| formula | symmetry | system | method | theoretical smallest direct gap [eV] | expt. |
|---|---|---|---|---|---|
| titanium oxide (TiO2) | No. 29 | lattice fixed to that of HfO2 | DFT (LDA) | 1.846 | unstrained TiO2 (anatase, I41/amd): smallest direct gap = 3.98 eV (experiment quoted from earlier work) |